Compound  Space group  System  measured  Method  Remark  Result
zincblende gallium(III) nitride  F-43m  (110) surface plane, d_slab = 11.2 Å  GaN (P63mc): ionisation energy 7.5 eV (p-type; sum of electron affinity and band gap)  BLYP  -  ionization potential 5.5 eV
Al5ScN6  C2/m  (010) surface plane, d_slab = 4.4 Å  -  r²SCAN  -  calculated band gap Eg 0.0 eV
Sn4SSe7  Pm  sheet, 1 layer  -  HSE  -  calculated Eg (direct) 1.556 eV
NaFeAs (sodium iron arsenide)  -  slab cut parallel to the (100) plane, approximately 14 Å thick, indexed in the unit cell of the ordered structure  -  DFT-LDA  doubtful  D(E) averaged from about 0.2 eV below to about 0.2 eV above EF 0.830 states/eV per atom
ordered InP0.4As0.6  Cm  carbon incorporated on the phosphorus sublattice (site 2 of 2), sublattice concentration 1/6  -  GGA-PBEsol  -  lattice parameter a 7.260 Å; b-axis lattice constant 4.192 Å; cell length c 17.32 Å; avg. dopant–NN distance (4 neighbors) 2.223 Å; relative change in volume per atom -3.349 %
PtCu2  I4/mmm  -  -  PET-OMat-S (machine-learned potential)  -  volume per atom 13 Å³ per atom
Nb2CuLi5S8  P1  dopants close together  -  r2SCAN+D3(BJ)  -  pair binding energy (negative = bound) -0.002 eV
Sn3GeSi2N8  Pm  cerium incorporated on the tin sublattice (site 1 of 3), sublattice concentration 1/6  -  GGA-PBE  -  substitution energy -3.1 eV
BiGaO3  R3c  (11-20) surface, 5.5 Å film  -  GGA-PBEsol  -  specific surface energy 0.8 J m⁻²
ordered Mg0.25Zn0.75I2  P-3m1  -  -  rev-vdW-DF2  -  ΔHf -0.9 eV per atom
TiZrAl4O10  Amm2  -  -  r²SCAN  -  θD from elastic constants 713.8 K; maximum phonon frequency at Γ (simulation cell) 875.8 cm⁻¹
PbSiCTe  R3m  -  -  rVV10  -  ΔHf 0.6 eV per atom
W2VSi3Ge3  Cm  -  -  MACE-MPA-0 (machine-learned potential)  -  K0 180 GPa
ZrTiSnSe6  Cm  sheet, 2 layers  -  DFT-LDA  -  work function φ 5.8 eV
PtTaSi2  Pmn2_1  (100) surface plane, d_slab = 3.5 Å  -  revPBE  -  work function φ 4.3 eV
TeO2 (tellurium(IV) oxide)  P4_32_12  (001) surface plane, d_slab = 5.6 Å  bulk TeO2 (alpha-TeO2 (paratellurite), P41212): smallest direct gap 3.79 eV (powder, diffuse reflectance spectroscopy)  GGA-PBEsol  -  calculated Eg (direct) 1.359 eV
Al3Co  P4/mmm  neutral aluminum vacancy (13-fold site), 32-atom simulation cell, Co-rich chemical potentials  -  SCAN  doubtful: it includes the strain energy of another functional's geometry  energy of formation 2.0 eV
β-Ag2Te  P21/c  (010) surface, 8.8 Å film  -  revPBE  doubtful: it includes the strain energy of another functional's geometry  specific surface energy 0.2 J m⁻²
Be2K2AsP  P-6m2  tellurium incorporated on the arsenic sublattice, sublattice concentration 1/4  -  MACE-MPA-0+D3(BJ) (machine-learned potential)  -  substitution energy 0.2 eV
ordered Mg0.25Zn0.75O  Amm2  neutral oxygen vacancy (next to 2 Mg and 2 Zn), 32-atom supercell, referenced to the pure elements  -  PBE+D3(BJ)  doubtful: it includes the strain energy of another functional's geometry  energy of formation 4.8 eV
AlScY2N4  R-3m  -  -  GGA-PBE  -  volume per atom 12 Å³ per atom
scheelite-type lutetium vanadate  I4_1/a  (001) surface plane, d_slab = 11.0 Å  -  GGA-PBE  -  electron affinity 4.8 eV
SnF2 (tin(II) fluoride)  P4_12_12  (001) surface plane, d_slab = 6.4 Å  -  GGA-PBE  -  ⟨dNN⟩ 2.169 Å; distance between the top and bottom atomic planes of the slab 3.922 Å; shortest nearest-neighbor distance 2.110 Å
SiGe3  R3m  (11-20) surface, 8.0 Å film, hydrogen-capped  -  GGA-PBE  -  ionization potential 4.6 eV